Relaxed structures from a DFT study of B on Mo's site in MoO3 (Pnma)

They can include metastable forms and reference structures, such as a clean host or a free molecule. Learned potentials proposed many of the starting structures, and made any amorphous part.

A periodic cell (BMo31O96, charge +1, atomic moments summing to 1.7 μB), relaxed in r2SCAN+rVV10 with forces of up to 1.17 eV/Å left:
128
Lattice="0 7.3568 -7.8071 0 -7.3568 -7.8071 -13.7642 0 0" pbc="T T T"
Mo -5.407 0.93 -13.95
O -5.933 -0.916 -13.653
O -7.74 0.927 -13.676
O -12.608 1.021 -13.677
O -3.756 0.958 -13.731
O -1.119 -0.979 -13.635
O -9.955 -0.844 -13.572
Mo -8.299 -0.907 -13.38
O -3.114 -0.955 -11.859
Mo -1.454 -0.945 -11.936
Mo -1.477 2.767 -11.919
O -5.614 -2.757 -11.784
Mo -12.299 0.912 -11.797
O -5.66 0.926 -11.778
O -3.129 2.799 -11.777
O -12.781 -0.911 -11.681
O -8.092 -0.912 -11.651
O -10.652 0.922 -11.731
O -0.936 0.92 -11.707
O -12.836 2.754 -11.695
O -8.1 2.765 -11.654
O -0.906 -2.793 -11.607
O -10.614 -2.793 -11.508
Mo -12.269 -2.805 -11.391
Mo -5.407 -2.753 -10.056
Mo -5.419 0.923 -10.058
Mo -5.402 4.606 -10.045
O -3.749 -2.749 -9.864
O -3.758 0.906 -9.911
O -1.217 -4.695 -9.768
O -5.934 -4.59 -9.755
O -7.778 -2.758 -9.777
O -5.955 -0.918 -9.758
O -1.238 -0.898 -9.789
O -12.524 0.942 -9.823
O -7.776 0.926 -9.771
O -1.231 2.721 -9.787
O -5.94 2.765 -9.752
O -7.762 4.602 -9.776
O -3.747 4.63 -9.83
O -12.551 -2.83 -9.655
O -9.967 -0.913 -9.653
O -9.961 2.77 -9.657
O -9.953 -4.64 -9.595
O -12.488 4.537 -9.637
Mo -8.289 -4.599 -9.466
Mo -8.307 -0.917 -9.476
Mo -8.304 2.766 -9.471
Mo -1.477 -4.533 -8.065
Mo -1.49 -0.88 -8.061
Mo -1.493 2.743 -8.06
Mo -12.292 0.956 -8.043
Mo -1.239 6.431 -8.024
O -5.597 -6.433 -7.872
O -3.126 -4.642 -7.902
O -5.638 -2.749 -7.878
O -3.143 -0.867 -7.912
O -5.628 0.921 -7.877
O -10.646 0.952 -7.857
O -3.147 2.698 -7.919
O -5.657 4.608 -7.878
O -0.969 -2.741 -7.797
O -12.837 -0.911 -7.833
O -8.088 -0.917 -7.752
O -0.912 0.912 -7.769
O -12.852 2.728 -7.786
O -1.007 4.564 -7.789
O -2.884 6.641 -7.81
O -8.04 -4.594 -7.746
O -8.089 2.767 -7.746
O -12.869 6.269 -7.708
O -8.057 6.449 -7.743
O -12.932 -4.615 -7.571
O -10.671 -2.764 -7.641
O -10.611 4.645 -7.613
O -0.663 -6.341 -7.539
Mo -12.319 -2.726 -7.464
Mo -12.268 4.623 -7.411
B -13.239 -5.789 -6.913
Mo -5.411 -2.747 -6.153
Mo -5.406 4.606 -6.157
Mo -5.419 0.928 -6.149
O -3.752 -2.74 -5.99
O -3.762 0.918 -5.958
O -3.745 4.597 -6.022
O -7.775 -2.752 -5.867
O -1.229 -0.953 -5.883
O -12.475 0.881 -5.94
O -7.769 0.926 -5.871
O -5.95 2.768 -5.853
O -1.225 2.763 -5.896
O -7.789 4.605 -5.864
O -9.947 -4.637 -5.792
O -5.946 -4.583 -5.848
O -1.245 -4.537 -5.849
O -9.963 -0.904 -5.758
O -5.954 -0.913 -5.848
O -12.545 -2.688 -5.744
O -9.968 2.74 -5.746
Mo -8.292 -4.595 -5.574
Mo -8.304 -0.912 -5.57
Mo -8.31 2.765 -5.567
O -12.516 4.496 -5.647
Mo -12.296 0.898 -4.222
Mo -1.441 2.755 -4.167
Mo -1.43 -0.929 -4.148
O -5.603 -2.751 -3.966
O -3.079 -0.91 -3.955
O -5.639 0.927 -3.972
O -3.093 2.745 -3.994
O -10.666 0.906 -3.894
O -0.846 0.912 -3.922
O -10.644 -2.757 -3.766
O -0.899 -2.749 -3.792
O -12.822 -0.903 -3.831
O -8.091 -0.91 -3.845
O -12.82 2.687 -3.824
O -8.096 2.761 -3.839
Mo -12.292 -2.76 -3.545
Mo -5.402 0.925 -2.249
O -3.744 0.915 -2.085
O -7.751 0.924 -1.962
O -5.944 -0.913 -1.949
O -1.094 -0.811 -1.946
O -9.938 -0.906 -1.831
O -12.442 0.895 -1.834
Mo -8.28 -0.919 -1.661
O -11.533 0.826 -0.996

A periodic cell (BMo31O96, charge +3), relaxed in r2SCAN+rVV10 with forces of up to 0.48 eV/Å left:
128
Lattice="0 7.3568 -7.8071 0 -7.3568 -7.8071 -13.7642 0 0" pbc="T T T"
Mo -5.448 0.901 -13.964
O -3.802 0.95 -13.754
O -7.78 0.911 -13.678
O -12.668 0.992 -13.682
O -1.138 -0.985 -13.648
O -9.978 -0.874 -13.58
O -5.966 -0.939 -13.65
Mo -8.329 -0.931 -13.369
Mo -1.487 -0.956 -11.953
O -3.148 -0.946 -11.89
Mo -1.502 2.742 -11.939
Mo -12.333 0.896 -11.804
O -10.682 0.904 -11.757
O -5.692 0.924 -11.782
O -3.156 2.769 -11.822
O -5.636 -2.787 -11.741
O -12.813 -0.93 -11.68
O -0.96 0.907 -11.711
O -12.855 2.742 -11.71
O -0.954 -2.807 -11.62
O -8.132 -0.933 -11.634
O -8.16 2.755 -11.624
O -10.659 -2.837 -11.486
Mo -12.321 -2.82 -11.403
Mo -5.432 0.927 -10.064
Mo -5.403 4.555 -10.06
Mo -5.346 -2.697 -10.034
O -3.693 -2.703 -9.901
O -3.776 0.903 -9.928
O -3.751 4.571 -9.869
O -1.264 -4.709 -9.768
O -7.938 -2.793 -9.777
O -5.984 -0.933 -9.763
O -1.274 -0.912 -9.797
O -12.544 0.936 -9.837
O -7.83 0.932 -9.773
O -1.266 2.711 -9.804
O -7.803 4.582 -9.771
O -10.041 -4.854 -9.75
O -6.007 -4.598 -9.742
O -12.614 -2.858 -9.669
O -5.975 2.743 -9.741
O -10.039 -0.881 -9.642
O -10.016 2.786 -9.634
O -12.523 4.51 -9.637
Mo -7.969 -4.602 -9.54
Mo -8.383 -0.863 -9.485
Mo -8.365 2.768 -9.445
O -11.747 -5.985 -8.973
O -10.544 -5.707 -8.797
Mo -1.53 -4.541 -8.071
Mo -1.516 -0.888 -8.071
Mo -12.313 0.965 -8.058
Mo -1.517 2.733 -8.075
Mo -1.284 6.408 -8.036
O -5.638 -6.451 -7.9
O -3.185 -4.617 -7.921
O -5.672 -2.773 -7.914
O -12.85 -0.92 -7.85
O -3.17 -0.879 -7.913
O -5.661 0.9 -7.885
O -10.667 0.968 -7.865
O -3.171 2.697 -7.927
O -5.669 4.582 -7.886
O -8.163 -4.644 -7.847
O -0.98 -2.758 -7.805
O -8.128 -0.929 -7.771
O -0.931 0.901 -7.78
O -12.876 2.717 -7.786
O -1 4.548 -7.791
O -12.876 6.284 -7.755
O -2.931 6.577 -7.805
O -10.723 -2.844 -7.702
O -8.137 2.751 -7.721
O -8.061 6.425 -7.744
O -0.714 -6.364 -7.572
O -12.953 -4.659 -7.597
O -10.645 4.629 -7.614
Mo -12.371 -2.719 -7.485
Mo -12.306 4.634 -7.421
B -13.3 -5.838 -6.923
Mo -5.453 -2.763 -6.168
Mo -5.451 0.912 -6.159
Mo -5.438 4.575 -6.164
O -3.8 -2.764 -6.002
O -12.477 0.849 -5.951
O -3.799 0.904 -5.966
O -3.784 4.56 -6.003
O -6.017 -4.604 -5.893
O -1.244 -4.568 -5.876
O -7.819 -2.783 -5.891
O -1.255 -0.97 -5.891
O -7.811 0.909 -5.855
O -1.272 2.742 -5.901
O -9.965 -4.668 -5.815
O -12.571 -2.702 -5.763
O -9.998 -0.919 -5.764
O -5.993 -0.938 -5.85
O -5.994 2.744 -5.84
O -7.828 4.572 -5.841
O -10.015 2.705 -5.742
O -12.555 4.488 -5.652
Mo -8.345 -0.94 -5.563
Mo -8.364 2.736 -5.573
Mo -8.319 -4.617 -5.534
Mo -1.476 -0.959 -4.159
Mo -12.404 0.875 -4.234
Mo -1.488 2.743 -4.176
O -5.638 -2.798 -3.978
O -3.128 -0.948 -3.977
O -3.141 2.723 -3.988
O -5.642 0.916 -3.94
O -0.892 0.89 -3.929
O -0.932 -2.774 -3.812
O -10.685 -2.743 -3.763
O -12.895 -0.906 -3.775
O -8.138 -0.943 -3.836
O -10.789 0.86 -3.79
O -12.887 2.653 -3.799
O -8.19 2.731 -3.806
Mo -12.334 -2.775 -3.54
Mo -5.364 0.832 -2.231
O -3.712 0.864 -2.089
O -5.936 -0.953 -1.956
O -1.163 -0.838 -1.957
O -7.781 0.895 -1.972
O -9.986 -0.878 -1.77
Mo -8.327 -0.965 -1.652

A periodic cell (BMo31O96, charge +3), relaxed in r2SCAN+rVV10 with forces of up to 0.67 eV/Å left:
128
Lattice="0 7.3568 -7.8071 0 -7.3568 -7.8071 -13.7642 0 0" pbc="T T T"
B -13.367 0.22 -14.669
Mo -5.419 0.915 -13.961
O -3.762 0.917 -13.771
O -1.188 -0.965 -13.656
O -5.943 -0.926 -13.655
O -12.692 0.791 -13.662
O -7.758 0.924 -13.677
O -9.963 -0.862 -13.606
Mo -8.31 -0.915 -13.39
Mo -1.475 -0.943 -11.913
O -3.113 2.782 -11.878
Mo -1.459 2.764 -11.945
O -5.624 -2.769 -11.787
O -3.126 -0.968 -11.81
Mo -12.312 0.921 -11.805
O -10.665 0.926 -11.773
O -5.66 0.935 -11.791
O -8.115 -0.919 -11.66
O -0.944 0.905 -11.681
O -12.792 2.757 -11.699
O -8.115 2.765 -11.651
O -0.901 -2.79 -11.605
O -10.648 -2.75 -11.586
O -12.824 -0.921 -11.645
Mo -12.289 -2.766 -11.351
Mo -5.412 -2.757 -10.059
Mo -5.425 0.924 -10.065
Mo -5.416 4.596 -10.062
O -3.756 -2.778 -9.864
O -3.764 0.919 -9.914
O -3.756 4.579 -9.89
O -5.961 -4.596 -9.753
O -7.774 -2.756 -9.782
O -5.955 -0.916 -9.776
O -1.21 -0.945 -9.784
O -12.505 0.939 -9.818
O -7.795 0.926 -9.776
O -1.248 2.728 -9.796
O -5.969 2.762 -9.755
O -7.803 4.611 -9.771
O -1.117 -4.747 -9.714
O -9.942 -4.604 -9.726
O -9.979 -0.919 -9.659
O -9.984 2.779 -9.667
O -12.469 -2.766 -9.621
O -12.559 4.639 -9.611
Mo -8.276 -4.593 -9.498
Mo -8.318 -0.912 -9.481
Mo -8.324 2.771 -9.478
O -11.77 -5.491 -8.543
Mo -1.455 -0.947 -8.052
Mo -12.253 0.965 -8.053
Mo -1.511 2.691 -8.069
Mo -1.538 6.328 -8.078
Mo -1.362 -4.626 -7.996
O -5.63 -6.44 -7.883
O -3.013 -4.659 -7.867
O -5.657 -2.748 -7.888
O -3.104 -0.952 -7.912
O -5.642 0.91 -7.888
O -10.612 0.979 -7.872
O -3.161 2.675 -7.927
O -5.643 4.598 -7.886
O -3.183 6.434 -7.9
O -12.753 -4.558 -7.765
O -8.118 -4.602 -7.765
O -0.851 -2.797 -7.772
O -12.776 -0.876 -7.814
O -8.102 -0.92 -7.756
O -0.905 0.89 -7.794
O -12.844 2.765 -7.795
O -1 4.552 -7.782
O -8.116 2.763 -7.749
O -8.035 6.449 -7.746
O -10.569 -2.737 -7.627
O -10.688 4.627 -7.605
O -12.972 6.468 -7.598
O -0.76 -6.552 -7.536
Mo -12.216 -2.653 -7.449
Mo -12.334 4.601 -7.433
Mo -5.424 -2.756 -6.161
Mo -5.423 0.914 -6.159
Mo -5.412 4.59 -6.159
O -3.766 -2.762 -6.003
O -3.765 0.909 -5.982
O -3.754 4.562 -5.996
O -5.971 -4.594 -5.872
O -1.115 -4.585 -5.859
O -7.804 -2.756 -5.87
O -1.19 -0.952 -5.907
O -12.446 0.921 -5.949
O -7.78 0.917 -5.874
O -5.963 2.755 -5.867
O -1.246 2.752 -5.885
O -7.793 4.598 -5.876
O -9.969 -4.643 -5.783
O -9.985 -0.882 -5.756
O -5.966 -0.922 -5.848
O -12.494 -2.7 -5.731
O -9.981 2.733 -5.731
O -12.574 4.55 -5.715
Mo -8.311 -4.6 -5.57
Mo -8.325 -0.915 -5.564
Mo -8.317 2.758 -5.583
Mo -1.45 -0.929 -4.178
Mo -12.325 0.921 -4.23
Mo -1.441 2.751 -4.152
O -5.643 -2.769 -3.982
O -3.102 -0.909 -4.035
O -5.631 0.925 -3.981
O -0.844 0.904 -3.915
O -3.087 2.733 -3.946
O -8.076 2.759 -3.856
O -0.9 -2.75 -3.827
O -12.842 -0.871 -3.798
O -8.129 -0.914 -3.834
O -10.713 0.905 -3.828
O -12.824 2.716 -3.81
O -10.656 -2.702 -3.694
Mo -12.304 -2.724 -3.526
Mo -5.408 0.916 -2.253
O -3.752 0.923 -2.073
O -5.939 -0.922 -1.964
O -1.272 -0.869 -1.971
O -7.756 0.925 -1.974
Mo -8.322 -0.902 -1.655
O -9.986 -0.826 -1.741
O -12.371 1.122 -1.526

A periodic cell (BMo31O96, charge +3), relaxed in HSE06 with forces of up to 0.29 eV/Å left:
128
Lattice="0 7.3568 -7.8071 0 -7.3568 -7.8071 -13.7642 0 0" pbc="T T T"
O -10.616 -0.071 -14.846
O -11.947 -0.021 -14.679
Mo -5.504 0.96 -13.971
O -1.088 -0.797 -13.762
O -3.867 0.872 -13.787
O -6.175 -0.916 -13.659
O -10.079 -0.73 -13.711
O -7.815 0.917 -13.673
Mo -8.217 -0.91 -13.43
Mo -1.36 -0.905 -12.05
Mo -1.375 2.787 -12.038
O -2.996 -0.875 -11.895
O -5.723 -2.741 -11.8
O -8.309 -0.947 -11.753
O -5.728 0.909 -11.799
O -3.003 2.754 -11.818
O -0.873 -2.726 -11.738
O -12.849 -0.873 -11.719
O -10.835 0.941 -11.714
O -0.785 0.948 -11.717
O -12.862 2.748 -11.68
O -8.157 2.749 -11.656
O -10.678 -2.698 -11.525
Mo -12.316 -2.715 -11.372
Mo -12.411 0.933 -11.231
Mo -5.507 -2.754 -10.088
Mo -5.513 0.93 -10.089
Mo -5.494 4.604 -10.078
O -3.866 -2.719 -9.912
O -3.872 0.93 -9.916
O -3.857 4.603 -9.869
O -6.005 -4.588 -9.764
O -1.317 -4.492 -9.768
O -6.06 -0.917 -9.789
O -1.203 -0.873 -9.819
O -7.802 0.904 -9.762
O -6.028 2.76 -9.769
O -1.161 2.782 -9.809
O -7.837 4.592 -9.753
O -12.568 -2.684 -9.671
O -7.829 -2.745 -9.744
O -9.962 -4.645 -9.578
O -9.949 -0.875 -9.614
O -9.967 2.695 -9.633
O -12.467 4.582 -9.635
O -12.414 0.889 -9.531
Mo -8.315 -4.604 -9.431
Mo -8.312 -0.917 -9.385
Mo -8.327 2.745 -9.436
B -13.169 -5.792 -8.518
Mo -1.557 -4.451 -8.056
Mo -1.467 -0.84 -8.116
Mo -1.376 2.785 -8.102
Mo -1.255 6.432 -8.099
O -0.622 -6.326 -8.003
O -3.102 -0.823 -7.975
O -2.884 6.517 -7.955
O -5.704 -6.452 -7.868
O -12.887 -4.603 -7.921
O -3.183 -4.591 -7.887
O -5.681 -2.737 -7.875
O -5.687 0.914 -7.878
O -3.009 2.829 -7.924
O -5.725 4.617 -7.871
O -0.883 0.946 -7.781
O -12.807 2.683 -7.751
O -0.766 4.622 -7.776
O -8.169 6.454 -7.757
O -8.088 -4.6 -7.727
O -10.702 -2.756 -7.655
O -1.003 -2.698 -7.75
O -12.852 -0.929 -7.713
O -8.14 -0.91 -7.684
O -8.139 2.741 -7.727
O -12.583 6.378 -7.732
O -10.558 4.449 -7.6
Mo -12.334 -2.785 -7.491
O -10.669 0.852 -7.527
Mo -12.302 0.856 -7.387
Mo -12.197 4.45 -7.439
Mo -5.466 -2.733 -6.169
Mo -5.471 0.916 -6.172
Mo -5.507 4.581 -6.17
O -1.213 -4.647 -5.961
O -3.824 -2.722 -5.99
O -3.832 0.926 -5.994
O -3.87 4.685 -6.009
O -5.989 -4.587 -5.866
O -5.998 -0.913 -5.853
O -1.241 -0.856 -5.893
O -6 2.769 -5.869
O -1.171 2.769 -5.894
O -7.869 4.612 -5.878
O -9.976 -4.616 -5.777
O -12.558 -2.811 -5.788
O -7.814 -2.751 -5.841
O -7.804 0.918 -5.825
O -9.974 2.7 -5.657
O -12.447 4.548 -5.741
Mo -8.342 -4.573 -5.553
O -9.967 -0.924 -5.647
O -12.543 0.928 -5.65
Mo -8.322 -0.922 -5.514
Mo -8.328 2.731 -5.525
Mo -1.414 -0.886 -4.184
Mo -1.435 2.778 -4.196
O -3.072 2.797 -4.07
O -5.678 -2.762 -3.981
O -3.041 -0.918 -3.962
O -5.677 0.931 -3.98
O -0.857 -2.748 -3.929
O -10.702 -2.797 -3.786
O -12.802 -0.882 -3.823
O -8.078 -0.92 -3.811
O -0.906 0.953 -3.832
O -12.819 2.766 -3.819
O -8.1 2.782 -3.825
O -10.691 0.926 -3.704
Mo -12.321 0.945 -3.63
Mo -12.326 -2.764 -3.546
Mo -5.489 0.923 -2.272
O -3.85 0.93 -2.072
O -6.011 -0.919 -1.963
O -1.05 -0.941 -1.998
O -7.805 0.923 -1.954
O -9.972 -0.9 -1.867
O -12.549 1.033 -1.78
Mo -8.333 -0.923 -1.675

A periodic cell (BMo31O96, charge +2, net moment 1 μB), relaxed in HSE06 with forces of up to 0.38 eV/Å left:
128
Lattice="0 7.3568 -7.8071 0 -7.3568 -7.8071 -13.7642 0 0" pbc="T T T"
B -13.632 -0.012 -14.364
Mo -5.437 0.909 -13.984
O -3.799 0.915 -13.756
O -5.942 -0.934 -13.678
O -7.729 0.913 -13.679
O -9.898 -0.886 -13.611
O -0.885 -0.783 -13.616
O -12.742 0.726 -13.583
Mo -8.259 -0.925 -13.381
O -2.995 -0.995 -11.93
Mo -1.439 2.768 -11.935
O -5.615 -2.768 -11.792
Mo -1.368 -0.931 -11.815
Mo -12.298 0.937 -11.811
O -10.665 0.94 -11.793
O -5.661 0.918 -11.792
O -3.075 2.78 -11.835
O -8.087 -0.926 -11.671
O -12.785 2.758 -11.688
O -8.086 2.753 -11.666
O -10.652 -2.794 -11.552
O -0.869 -2.772 -11.647
O -12.778 -0.938 -11.593
O -0.926 0.906 -11.62
Mo -12.279 -2.778 -11.332
Mo -5.429 -2.762 -10.084
Mo -5.448 0.912 -10.089
Mo -5.438 4.592 -10.084
O -3.786 -2.742 -9.875
O -3.8 0.869 -9.925
O -3.793 4.597 -9.889
O -5.933 -4.603 -9.78
O -7.732 -2.764 -9.779
O -1.22 -0.958 -9.809
O -5.967 -0.924 -9.787
O -12.504 0.923 -9.818
O -7.756 0.918 -9.773
O -1.224 2.738 -9.795
O -5.958 2.754 -9.777
O -7.772 4.603 -9.774
O -1.083 -4.77 -9.706
O -9.86 -4.631 -9.683
O -9.906 -0.926 -9.671
O -9.918 2.763 -9.671
O -12.476 -2.803 -9.625
O -12.59 4.648 -9.634
Mo -8.22 -4.6 -9.469
Mo -8.262 -0.922 -9.47
Mo -8.274 2.762 -9.472
O -11.746 -5.608 -8.375
Mo -1.457 6.322 -8.162
Mo -12.283 0.928 -8.066
Mo -1.477 2.679 -8.086
Mo -1.298 -4.681 -8.004
Mo -1.423 -0.978 -8.049
O -5.606 -6.445 -7.886
O -2.936 -4.69 -7.862
O -5.642 -2.761 -7.892
O -3.052 -0.964 -7.895
O -10.658 0.943 -7.872
O -5.629 0.904 -7.893
O -3.11 2.663 -7.942
O -5.637 4.589 -7.892
O -3.069 6.423 -7.853
O -8.051 -4.605 -7.758
O -0.872 -2.796 -7.776
O -12.809 -0.899 -7.832
O -8.073 -0.929 -7.764
O -0.911 0.866 -7.824
O -12.87 2.731 -7.807
O -8.083 2.755 -7.765
O -0.989 4.536 -7.789
O -8.017 6.435 -7.752
O -12.824 -4.525 -7.672
O -10.634 -2.784 -7.631
O -10.764 4.649 -7.639
O -0.797 -6.595 -7.537
O -13.05 6.396 -7.525
Mo -12.263 -2.702 -7.419
Mo -12.387 4.573 -7.406
Mo -5.445 -2.77 -6.185
Mo -5.445 0.907 -6.184
Mo -5.438 4.581 -6.185
O -3.801 -2.78 -6
O -12.46 0.91 -5.953
O -3.802 0.914 -5.981
O -3.795 4.544 -5.996
O -5.963 -4.603 -5.878
O -7.76 -2.762 -5.862
O -1.172 -0.951 -5.936
O -5.962 -0.93 -5.87
O -7.742 0.909 -5.871
O -5.966 2.746 -5.882
O -1.241 2.747 -5.884
O -7.752 4.59 -5.871
O -9.901 -4.643 -5.792
O -1.136 -4.621 -5.828
O -9.912 -0.899 -5.767
O -9.909 2.736 -5.751
O -12.496 -2.654 -5.705
O -12.55 4.492 -5.694
Mo -8.26 -4.608 -5.569
Mo -8.27 -0.923 -5.555
Mo -8.263 2.75 -5.566
Mo -1.432 -0.938 -4.221
Mo -12.348 0.919 -4.245
Mo -1.397 2.74 -4.169
O -3.066 -0.928 -4.082
O -5.634 -2.769 -3.984
O -5.621 0.913 -3.983
O -0.858 0.896 -3.95
O -0.894 -2.749 -3.858
O -8.05 2.747 -3.863
O -3.02 2.742 -3.925
O -12.862 -0.858 -3.791
O -8.102 -0.917 -3.844
O -10.753 0.91 -3.843
O -12.853 2.695 -3.803
O -10.685 -2.697 -3.675
Mo -12.32 -2.716 -3.528
Mo -5.422 0.905 -2.277
O -3.779 0.887 -2.079
O -5.946 -0.931 -1.976
O -1.28 -0.876 -2.045
O -7.705 0.915 -1.959
O -9.912 -0.813 -1.76
Mo -8.264 -0.908 -1.645
O -12.281 1.057 -1.359

A periodic cell (BMo31O96, charge +1, net moment 2 μB), relaxed in HSE06 with forces of up to 0.10 eV/Å left:
128
Lattice="0 7.3568 -7.8071 0 -7.3568 -7.8071 -13.7642 0 0" pbc="T T T"
O -11.394 0.826 -14.595
Mo -5.464 0.921 -13.968
O -1.092 -0.841 -13.754
O -12.284 0.943 -13.818
O -3.827 0.94 -13.758
O -5.966 -0.923 -13.661
O -7.764 0.916 -13.637
O -9.907 -0.944 -13.498
Mo -8.265 -0.929 -13.319
Mo -1.377 -0.934 -12.063
Mo -1.383 2.736 -12.074
O -3.018 -0.909 -11.925
O -3.012 2.747 -11.859
O -5.647 -2.758 -11.784
O -0.903 -2.765 -11.758
O -5.693 0.923 -11.777
O -12.818 -0.882 -11.73
O -0.818 0.918 -11.728
O -12.847 2.697 -11.749
O -8.071 -0.921 -11.612
O -10.734 0.926 -11.558
O -8.107 2.759 -11.618
Mo -12.301 -2.754 -11.461
O -10.658 -2.776 -11.517
Mo -12.359 0.906 -11.269
Mo -5.463 -2.755 -10.074
Mo -5.473 0.922 -10.073
Mo -5.458 4.602 -10.059
O -3.822 -2.733 -9.881
O -3.829 0.911 -9.922
O -1.208 2.731 -9.854
O -3.818 4.615 -9.853
O -5.965 -4.594 -9.76
O -1.354 -4.506 -9.798
O -12.614 -2.702 -9.754
O -5.988 -0.921 -9.761
O -1.23 -0.913 -9.836
O -5.981 2.763 -9.756
O -7.792 -2.765 -9.737
O -7.773 0.923 -9.728
O -12.522 4.486 -9.733
O -7.798 4.604 -9.735
O -9.929 -4.688 -9.568
O -9.93 -0.891 -9.609
O -12.512 0.904 -9.572
O -9.938 2.739 -9.603
Mo -8.283 -4.608 -9.42
Mo -8.287 -0.917 -9.424
Mo -8.296 2.761 -9.419
B -13.198 -5.8 -8.606
Mo -1.217 6.377 -8.163
O -0.628 -6.337 -8.092
Mo -1.571 -4.487 -8.084
Mo -1.47 -0.881 -8.131
Mo -1.449 2.724 -8.148
O -12.92 -4.593 -8.041
O -3.107 -0.853 -7.962
O -3.087 2.682 -7.977
O -5.646 -6.439 -7.871
O -3.201 -4.601 -7.902
O -5.666 -2.753 -7.87
O -5.651 0.916 -7.872
O -5.683 4.599 -7.874
O -2.828 6.635 -7.885
O -1.015 -2.731 -7.767
O -12.86 -0.928 -7.77
O -0.897 0.904 -7.801
O -12.876 2.704 -7.753
O -0.984 4.532 -7.8
O -12.898 6.227 -7.818
O -8.058 -4.602 -7.717
O -10.718 -2.772 -7.746
O -8.085 -0.923 -7.717
O -8.092 2.761 -7.712
O -10.675 4.613 -7.672
O -8.08 6.444 -7.709
Mo -12.353 -2.771 -7.583
O -10.713 0.925 -7.59
Mo -12.313 4.592 -7.454
Mo -12.347 0.922 -7.436
Mo -5.464 -2.753 -6.163
Mo -5.461 0.919 -6.163
Mo -5.448 4.597 -6.171
O -1.214 -4.71 -6.004
O -3.821 -2.747 -5.98
O -3.822 0.904 -5.964
O -3.803 4.606 -6.029
O -5.983 -4.593 -5.853
O -12.559 -2.853 -5.873
O -1.227 -0.888 -5.927
O -1.241 2.709 -5.92
O -5.966 2.759 -5.854
O -9.908 -4.601 -5.752
O -7.764 -2.757 -5.825
O -5.986 -0.919 -5.849
O -7.772 0.92 -5.831
O -7.762 4.592 -5.825
O -9.928 -0.928 -5.725
O -12.567 0.905 -5.69
O -9.927 2.752 -5.693
O -12.516 4.532 -5.699
Mo -8.271 -4.599 -5.522
Mo -8.287 -0.921 -5.521
Mo -8.284 2.757 -5.518
Mo -1.427 -0.921 -4.219
Mo -1.456 2.752 -4.22
O -3.093 2.771 -4.057
O -5.648 -2.759 -3.961
O -0.862 -2.796 -3.995
O -3.058 -0.956 -4.024
O -5.668 0.918 -3.967
O -12.828 -0.914 -3.868
O -0.934 0.913 -3.854
O -10.698 -2.778 -3.813
O -8.109 -0.914 -3.811
O -10.694 0.889 -3.76
O -12.844 2.714 -3.848
O -8.087 2.753 -3.808
Mo -12.327 0.908 -3.683
Mo -12.334 -2.803 -3.619
Mo -5.457 0.918 -2.261
O -1.128 -1.022 -2.072
O -3.814 0.908 -2.088
O -5.979 -0.921 -1.949
O -7.75 0.918 -1.924
O -9.937 -0.843 -1.771
O -12.544 1.002 -1.833
Mo -8.294 -0.913 -1.608
